DFT results

compound & space group & system & method & result & observed \\
\hline
brownmillerite Sr$_{2}$In$_{2}$O$_{5}$ & - & -0.8% [100] uniaxial strain & r2SCAN & lattice parameter a 15.76 Å; b-axis lattice constant 6.098 Å; c-axis length 5.860 Å; crystallographic density D$_{x}$ 5.718 g/cm³; mean distance to the closest neighbouring atom 2.168 Å; distance from strontium to the closest atom in its first coordination shell 2.481 Å & Sr2In2O5 (Ima2): a = 15.84, b = 6.049, c = 5.81 Å (diffraction, on the paper's own axes) \\
LaPbAlTiO6 & F-43m & - & PBEsol & lattice parameter a 7.692 Å; crystallographic density D$_{x}$ 7.545 g/cm³; mean distance to the closest neighbouring atom 2.068 Å & - \\
PtRu$_{2}$GaAl$_{2}$ & Cmmm & external pressure of 7.5 GPa & PBE & lattice parameter a 4.194 Å; b-axis lattice constant 12.55 Å; c-axis length 3.070 Å; crystallographic density D$_{x}$ 10.71 g/cm³; mean distance to the closest neighbouring atom 2.562 Å; distance from gallium to the closest atom in its first coordination shell 2.550 Å & - \\
lithium aluminum selenide & R3m & - & PBEsol & lattice parameter a 3.963 Å; c-axis length 20.06 Å; crystallographic density D$_{x}$ 3.502 g/cm³; mean distance to the closest neighbouring atom 2.358 Å & - \\
TiTaO$_{4}$ & P$\bar{4}$m2 & - & PBEsol & lattice parameter a 3.455 Å; c-axis length 5.051 Å; crystallographic density D$_{x}$ 8.065 g/cm³; mean distance to the closest neighbouring atom 1.972 Å & - \\
InSbTe$_{3}$ & - & two-dimensional structure & PBE & lattice parameter a 4.310 Å; b-axis lattice constant 7.353 Å; mean distance to the closest neighbouring atom 2.979 Å; vertical distance between the top and bottom atoms 7.251 Å; distance from tellurium to the closest atom in its first coordination shell 2.937 Å; longest center-to-vertex distance in the Te coordination polyhedron 3.242 Å & - \\
GeSb$_{2}$S$_{2}$Te$_{2}$ & Cm & external pressure of 1.5 GPa & r2SCAN & lattice parameter a 13.04 Å; b-axis lattice constant 5.785 Å; c-axis length 11.74 Å; crystallographic density D$_{x}$ 5.252 g/cm³; mean distance to the closest neighbouring atom 2.564 Å; distance from sulfur to the closest atom in its first coordination shell 2.328 Å & - \\
TaNbC2 & P4/mmm & - & PBE & lattice parameter a 3.170 Å; c-axis length 4.476 Å; crystallographic density D$_{x}$ 11.00 g/cm³; mean distance to the closest neighbouring atom 2.238 Å & - \\
TiPdSi$_{2}$ & Pmc2$_{1}$ & - & PBEsol & lattice parameter a 3.728 Å; b-axis lattice constant 4.766 Å; c-axis length 6.542 Å; crystallographic density D$_{x}$ 6.013 g/cm³; mean distance to the closest neighbouring atom 2.444 Å; distance from palladium to the closest atom in its first coordination shell 2.436 Å & - \\
RuFeNiAl & F$\bar{4}$3m & - & PBE & lattice parameter a 5.883 Å; crystallographic density D$_{x}$ 7.915 g/cm³; mean distance to the closest neighbouring atom 2.547 Å & - \\
ordered In$_{0.5}$Ga$_{0.5}$S & P$\bar{6}$m2 & - & PBE+D3(BJ) & lattice parameter a 3.733 Å; c-axis length 15.83 Å; crystallographic density D$_{x}$ 4.324 g/cm³; mean distance to the closest neighbouring atom 2.445 Å & - \\
Zr$_{5}$Al$_{2}$C$_{3}$ & R$\bar{3}$m & -2.4% [0001] uniaxial strain & PBEsol & lattice parameter a 3.319 Å; c-axis length 50.20 Å; crystallographic density D$_{x}$ 5.680 g/cm³; mean distance to the closest neighbouring atom 2.413 Å; distance from carbon to the closest atom in its first coordination shell 2.239 Å; longest center-to-vertex distance in the C coordination polyhedron 2.363 Å & - \\
Ca$_{5}$CdO$_{6}$ & Cm & +1.5% [100] uniaxial strain & PBEsol & lattice parameter a 11.84 Å; b-axis lattice constant 3.902 Å; c-axis length 8.302 Å; crystallographic density D$_{x}$ 3.542 g/cm³; mean distance to the closest neighbouring atom 2.263 Å; distance from calcium to the closest atom in its first coordination shell 2.260 Å & - \\
AlBNP & Pmm2 & - & PBEsol & lattice parameter a 2.748 Å; b-axis lattice constant 3.388 Å; c-axis length 4.771 Å; crystallographic density D$_{x}$ 3.094 g/cm³; mean distance to the closest neighbouring atom 1.787 Å & - \\
RuNiSi$_{4}$ & R$\bar{3}$m & - & PBE & lattice parameter a 3.901 Å; c-axis length 19.54 Å; crystallographic density D$_{x}$ 5.266 g/cm³; mean distance to the closest neighbouring atom 2.375 Å & - \\
InGa$_{2}$P$_{3}$ & I$\bar{4}$m2 & - & PBEsol & lattice parameter a 3.938 Å; c-axis length 16.83 Å; crystallographic density D$_{x}$ 4.417 g/cm³; mean distance to the closest neighbouring atom 2.394 Å; distance from gallium to the closest atom in its first coordination shell 2.368 Å; longest center-to-vertex distance in the Ga coordination polyhedron 2.377 Å & - \\
ordered Sn$_{0.3}$Ge$_{0.3}$Si$_{0.4}$ & Imm2 & +0.75% [010] uniaxial strain & PBE & lattice parameter a 4.133 Å; b-axis lattice constant 4.209 Å; c-axis length 29.66 Å; crystallographic density D$_{x}$ 4.418 g/cm³; mean distance to the closest neighbouring atom 2.511 Å; distance from tin to the closest atom in its first coordination shell 2.598 Å & - \\
GaAlO3 & R3c & -3% biaxial strain in the (0001) plane & PBE & lattice parameter a 4.791 Å; c-axis length 13.59 Å; crystallographic density D$_{x}$ 5.335 g/cm³; mean distance to the closest neighbouring atom 1.871 Å; distance from oxygen to the closest atom in its first coordination shell 1.862 Å; longest center-to-vertex distance in the O coordination polyhedron 2.087 Å & - \\
Cd$_{6}$ZnSTe$_{6}$ & Cm & biaxially strained by +0.5% in the (100) plane & PBEsol & lattice parameter a 14.79 Å; b-axis lattice constant 4.501 Å; c-axis length 13.49 Å; crystallographic density D$_{x}$ 5.713 g/cm³; mean distance to the closest neighbouring atom 2.684 Å; distance from cadmium to the closest atom in its first coordination shell 2.537 Å & - \\
ordered Sn$_{0.1}$Ge$_{0.7}$Si$_{0.2}$ & R3m & biaxially strained by +0.75% in the (0001) plane & PBE & lattice parameter a 4.120 Å; c-axis length 50.05 Å; crystallographic density D$_{x}$ 4.627 g/cm³; mean distance to the closest neighbouring atom 2.479 Å; distance from silicon to the closest atom in its first coordination shell 2.427 Å; longest center-to-vertex distance in the Si coordination polyhedron 2.495 Å & - \\
ordered In$_{0.5}$Al$_{0.5}$Sb & P$\bar{4}$m2 & biaxially strained by +2% in the (110) plane & PBEsol & lattice parameter a 4.485 Å; c-axis length 6.450 Å; crystallographic density D$_{x}$ 4.935 g/cm³; mean distance to the closest neighbouring atom 2.734 Å; distance from indium to the closest atom in its first coordination shell 2.823 Å; longest center-to-vertex distance in the In coordination polyhedron 2.823 Å & - \\
LiBeN & P2$_{1}$/c & - & PBEsol & lattice parameter a 4.516 Å; b-axis lattice constant 4.714 Å; c-axis length 5.792 Å; crystallographic density D$_{x}$ 1.978 g/cm³; mean distance to the closest neighbouring atom 1.768 Å; β (conventional cell) 125.3 ° & - \\
SnGeO2 & Cm & - & rev-vdW-DF2 & lattice parameter a 4.949 Å; b-axis lattice constant 4.591 Å; c-axis length 11.66 Å; crystallographic density D$_{x}$ 5.598 g/cm³; mean distance to the closest neighbouring atom 2.055 Å; β (conventional cell) 91.49 ° & - \\
CdHfP2 & R3m & at 1 GPa & PBE & lattice parameter a 4.251 Å; c-axis length 19.45 Å; crystallographic density D$_{x}$ 5.773 g/cm³; mean distance to the closest neighbouring atom 2.477 Å & - \\